Computed values

PBEsol+SOC predicts that MnFe2Sn (Fm-3m) (remark: not the ground state) has a magnetic moment of 0.76 μB per atom. As measured, MnFe2Sn (P63/mmc) has a saturation moment per atom of 1.468 μB (polycrystal, 10 K).
r2SCAN meta-GGA gives InAlO3 (P21/m) (remark: doubtful) a hole mass (harmonic mean over directions) of 1.660 m_e.
r2SCAN meta-GGA predicts that Au2Ca2BiSb (P-4m2) has a volume of 26.6 Å³ per atom.
PBEsol+DMFT gives AlCo2Cu2Ru3 (I4mm) a largest lasting moment of a d shell in the paramagnet of 0.581 μB, a largest instantaneous moment of a d shell of 1.581 μB and a mass enhancement of the quasiparticles of 1.592.
HISS gives IrTa (I4_1/amd) an elastic Debye temperature of 316.4 K.
PBEsol+SOC gives Ge2RhRuSr2 (P-4m2) a density of states within about 0.2 eV of the Fermi level of 0.572 states/eV per atom.
PBEsol on HSE06 bands + SOC gives GaH2N (P3m1) an electron mobility at 300 K (mean over directions) of 230.3 cm²/(V s), an electron mobility at 300 K (in the basal plane) of 269.2 cm²/(V s), an electron mobility at 300 K (along c) of 152.6 cm²/(V s), a hole mobility at 300 K (mean over directions) of 15.75 cm²/(V s) and a hole mobility at 300 K (along c) of 0.102 cm²/(V s).
r2SCAN meta-GGA predicts that In3GaAs4 (I-42m) (on the lattice of In3GaSb4) has a mean distance to the nearest neighbour of 2.734 Å and a mean distance from the As site to its 4 nearest neighbours of 2.794 Å.
SOGGA predicts that Cd2Pt (Fm-3m) has a computed band gap of 0.00 eV.
rVV10 gives GeMoO2 (C2/m) a density of 6.641 g/cm³, a mean distance to the nearest neighbour of 2.145 Å, a lattice constant a of 4.966 Å, a lattice constant b of 2.855 Å, a lattice constant c of 7.265 Å and a β of the conventional cell of 103.1 °.
M06-SX predicts that CsAg2Cl3 (Immm) has a computed smallest direct gap of 3.845 eV.
MACE-MPA-0 (machine-learned potential) gives Ti4Zn (I4/mmm) ((100)-plane biaxial strain: +2.4%) a volume of 17.1 Å³ per atom.
B3PW91 gives BaNa2O2 (P-3m1) a computed band gap of 4.58 eV.
DFT-LDA gives N3Rb (P4/mmm) (in the KN3 lattice) a computed band gap of 3.65 eV.
WC predicts that HgZn3Te4 (R3m) has a computed band gap of 0.24 eV.
HSE06 hybrid DFT gives Ni2CuAl3 (Cmmm) (at 10 GPa) a lowest optical phonon at the zone centre (negative if imaginary) of 88.83 cm⁻¹.